Simulation summary

At the DFT-r2SCAN level, In₄NP₃ (112̄0) (space group R3m, no. 160) (d_slab = 10.2 Å) shows a theoretical band gap of 0.74 eV.
According to DFT-PBEsol, ferroelectric lithium tantalate has a lattice constant a of 5.140 Å and a lattice constant c of 13.77 Å. As measured, it has a = 5.154, c = 13.784 Å (rhombohedral R3c).
At the DFT-PBE level, silicon replacing aluminum (Si_{Al}) in fluorite-type platinum dialuminide (sublattice concentration 1/16) shows a density of states within about 0.4 eV of the Fermi level of 0.378 states/eV per atom.
At the MACE-MPA-0 (machine-learned potential) level, Al₆AsPN₄ (space group Cm, no. 8) shows a bulk modulus of 143 GPa.
At the rVV10 level, a neutral Ti-on-Sn antisite (next to 6 S) in TiSnS3Se (space group P3m1) (36-atom cell) shows a theoretical gap between filled and empty levels of 0.000 eV.
At the DFT-PBE level, neutral antisite aluminum on the indium sublattice (Al_{In}) (site 1 of 2) in ordered In₀.₄Ga₀.₂Al₀.₄N (space group R3m, no. 160) (simulation box of 30 atoms) shows a theoretical widest gap near the Fermi level of 0.852 eV and a theoretical gap between filled and empty levels of 0.852 eV.
According to HSEsol, a neutral zinc vacancy (V_{Zn}) (site 1 of 3) in ordered Cd₀.₂₅Zn₀.₇₅O (space group P3m1, no. 156) (simulation box of 32 atoms) has a theoretical widest gap near the Fermi level of 1.064 eV, a theoretical gap between filled and empty levels of 0.217 eV, a net spin moment of the cell of 2 μB and a largest spin moment on one atom of 0.416 μB. In the lab, Cd0.25Zn0.75O (alloy, P63mc) shows a band gap of 2.46 eV (film, near-band-edge luminescence).
According to PW91, the (0001) surface of rhombohedral LaOF (space group R-3m) (6.7 Å film) (remark: doubtful: it includes the strain energy of another functional's geometry) has a surface energy of 0.78 J/m2.
According to revPBE+U, the (100) surface of Mg4ZnO5 (space group C2/m) (4.3 Å film) (remark: doubtful: it includes the strain energy of another functional's geometry) has a surface energy of 2.89 J/m2.
At the PET-OMAD-S (machine-learned potential) level, Al substituting for Si (next to 1 C) in GeSi3C3Sn (space group P3m1) (1 in 12) shows a substitution energy of -0.01 eV.
At the PET-OMat-S (machine-learned potential) level, IrNiSi₂ (space group Pmc2₁, no. 26) shows an energy of formation of -0.58 eV/atom.
According to DFT-PBEsol, ordered Sc₀.₅Al₀.₅N (101̄0) (space group R3̄m, no. 166) (d_slab = 5.3 Å) has a theoretical band gap of 0.44 eV.
At the PET-OMat-S+D3(BJ) (machine-learned potential) level, PbCdTe2 (space group R3m) shows a shear modulus (Hill average) of 7.76 GPa, a Young's modulus (Hill average) of 20.23 GPa, an elastic constant C11 of 32.40 GPa, an elastic constant C12 of 10.89 GPa, an elastic constant C13 of 10.10 GPa and an elastic constant C33 of 27.80 GPa.
At the DFT-PBEsol level, zinc replacing aluminum (Zn_{Al}) (site 2 of 3) in Ga₃Al₃N₅P (space group P3m1, no. 156) (sublattice concentration 1/9) shows a substitution energy of 2.12 eV.
According to DFT-HSE06, a nanosheet of rhombohedral chromium(III) bromide (2 layers thick) has a theoretical band gap of 2.96 eV. Experiment gives bulk CrBr3 (R-3) an optical gap of 1.68 eV (4.2 K, optical absorption).
According to revPBE, the (100) surface of TaNbAsP (space group Imm2) (10.0 Å film) (remark: doubtful: it includes the strain energy of another functional's geometry) has a surface energy of 2.26 J/m2.
According to DFT (LDA), hafnium dioxide (1 0 0) (space group P4₂/nmc, no. 137) (d_slab = 8.9 Å) (remark: doubtful: it includes the strain energy of another functional's geometry) has a surface energy of 1.89 J/m2.
According to DFT (LDA), TiPdSi₂ (1 0 0) (space group Pmn2₁, no. 31) (d_slab = 5.9 Å) (remark: doubtful: it includes the strain energy of another functional's geometry) has a surface energy of 1.51 J/m2.
According to DFT (LDA), ordered AlP₀.₅As₀.₅ (112̄0) (space group R3m, no. 160) (d_slab = 5.9 Å) has an ionization energy of 5.43 eV.
At the optB88-vdW level, a nanosheet of orthorhombic molybdic oxide (2 layers thick) shows an ionization energy of 8.73 eV. Experiment gives MoO3 (Pnma) an ionisation energy of 9.5 eV.
According to PBE+D3(BJ), arsenic replacing sulfur (As_{S}) in ordered HfS₀.₅Se₁.₅ (space group P3̄m1, no. 164) (sublattice concentration 1/6) has a substitution energy of 2.59 eV.
At the MACE-MPA-0 (machine-learned potential) level, Mg₆Te₅Se (space group P31m, no. 157) shows a transverse speed of sound in a polycrystal of 1.902 km/s and an elastic Debye temperature of 197.9 K.
At the DFT-PBE level, InAl4GaN6 (space group Pm) shows a density of 4.476 g/cm³, a mean distance to the nearest neighbour of 1.924 Å, a lattice constant a of 5.553 Å, a lattice constant b of 3.201 Å, a lattice constant c of 7.859 Å and a β of the conventional cell of 90.10 °.
According to DFT-PBEsol, SrRu₂As₂ (1 0 0) (space group I4/mmm, no. 139) (d_slab = 6.2 Å) has a mean distance to the nearest neighbour of 2.555 Å, a distance between the film's outermost nuclei of 4.327 Å and a shortest distance between two atoms of 2.343 Å.
At the DFT-PBE level, cobalt replacing gallium (Co_{Ga}) in ordered Sc₀.₅In₀.₂₅Ga₀.₂₅N (space group I4/mmm, no. 139) (sublattice concentration 1/4) shows a theoretical gap between filled and empty levels of 0.113 eV.
According to DFT-PBEsol, a nanosheet of ordered InSe₀.₅S₀.₅ (remark: doubtful) has an ionization energy of 6.00 eV.
According to DFT-PBE, ordered LuSe₀.₅S₀.₅ (space group P4/mmm, no. 123) has a bulk modulus of 92 GPa.
According to DFT-PBE, ordered Zr₂.₅Ti₀.₅VC₂N₂ (space group P2/m, no. 10) has a volume of 11.3 Å³/atom.
According to rev-vdW-DF2, a nanosheet of Cr₄S₃OBr₄ has a largest spin moment on one atom of 2.974 μB.
According to DFT-PBEsol, aluminum replacing tin (Al_{Sn}) in Sn₂CGe (space group P4̄m2, no. 115) (sublattice concentration 1/16) has a density of states within about 0.4 eV of the Fermi level of 0.242 states/eV per atom.
According to DFT-PBEsol, a (100)-oriented film of nickel monosilicide (thickness ≈ 10 Å, Al substituted for the outermost Si) has a work function of 4.17 eV.
According to vdW-DF-cx, LiAg₇ (space group Fm3̄m, no. 225) has a density of states within about 0.4 eV of the Fermi level of 0.289 states/eV per atom.